Simulation summary

DFT (PBE) gives CsAg intermetallic [Pm-3m] a volume of 47 Å³/atom. r2SCAN+rVV10 predicts that RbKO [P4/nmm] has a volume of 22 Å³/atom. r2SCAN meta-GGA predicts that NaMn2SbO6 [C2/m] has a crystal density of 4.32 g/cm3, a ΔE vs. competing phases of 91 meV per atom and an atomization energy per atom of 4.54 eV per atom. HSE06+D3 gives BaZr2SnSe6 [P21/m] a magnetization M of 0.0 μB/atom. DFT (PBEsol) predicts that Ba2EuSbO6 [Fm-3m] has a f-electron excitation energy to the unoccupied bands in the Hubbard-I approximation of 8.2 eV. DFT (PBE) predicts that LaCdSn intermetallic [P63/mmc] has a volume of 28 Å³/atom. DFT (PBE) predicts that KMgBr3 (potassium magnesium bromide) [Pnma] has a volume of 30 Å³/atom. r2SCAN meta-GGA gives Mn5CuAu3 [Amm2] a ΔHf of -0.3 eV per atom. r2SCAN+rVV10 gives Sr3As4 (strontium arsenide) [Fdd2] a ΔHf of -1.2 eV per atom. r2SCAN meta-GGA predicts that lanthanum diantimonide [Cmce] has a crystal density of 6.79 g/cm3, a ΔE vs. competing phases of 3 meV per atom, an atomization energy per atom of 4.04 eV per atom and a density of states at the Fermi level of 0.29 per eV per atom. r2SCAN+rVV10 predicts that KNaSe (potassium sodium selenide) [P63/mmc] has a volume of 27 Å³/atom. When KNaSe (Pnma) is measured, the volume is 28.00 Å³/atom (diffraction). HSE06 hybrid DFT predicts that K3FeTe2O9 [P63/mmc] has a volume of 13 Å³/atom. r2SCAN meta-GGA gives LuCoAl2 intermetallic [Cmcm] a compression modulus of 105 GPa. r2SCAN+rVV10 gives GdCo(NH2)6 [R-3] a crystal density of 3.47 g/cm3, a ΔE vs. competing phases of 51 meV per atom and an atomization energy per atom of 3.73 eV per atom. r2SCAN meta-GGA predicts that half-Heusler lithium zinc phosphide has a crystal density of 3.69 g/cm3, a ΔE vs. competing phases of -132 meV per atom and an atomization energy per atom of 2.80 eV per atom. r2SCAN+rVV10 gives Rb3PbSc2O4 (rubidium lead scandium oxide) [P1] a shear modulus of 12 GPa and a Young's modulus of 31 GPa. HSE06 hybrid DFT predicts that RbTaB2O6 [Pmn21] has a calculated smallest direct gap of 5.46 eV. DFT (PBE) predicts that potassium chromium trifluoride [C2/m] has a volume of 15 Å³/atom. In the lab, KCrF3 (C2/m) shows a volume of 14.55 Å³/atom (diffraction). HSE06 hybrid DFT gives aluminum fluoride [R32] a calculated smallest direct gap of 10.62 eV. As measured, AlF3 (R-3c) has a band gap of 11.0 eV (approximate value). r2SCAN meta-GGA gives Co3FeS4 (cobalt iron sulfide) [P-42m] (remark: the magnetic order is undecided) a magnetization M of 0.0 μB/atom. DD-r2SCANH with spin-orbit coupling predicts that RbNi(SeH)Se [Fmm2] has a smallest vertical gap relative to the band gap Eg, both from DD-r2SCANH of 0.05 eV. r2SCAN meta-GGA predicts that Ta2WC2 [I4/mmm] has a ΔHf of -0.4 eV per atom. r2SCAN+D4 predicts that LiAlSiO4 [I-4] has a volume of 11 Å³/atom. Experimentally, LiAlSiO4 (Pna21) has a volume of 11.54 Å³/atom (diffraction). an independent-particle absorption spectrum (r2SCAN, shifted to G0W0's gap) predicts that magnesium orthostannate [P4122] (gap: G0W0, wavelength: 589, thickness: 500) has a calculated blueshift of the optical absorption onset from the electronic band gap of 0.15 eV, a n(589 nm) of 1.74 and an optical birefringence at 589 nm of 0.004.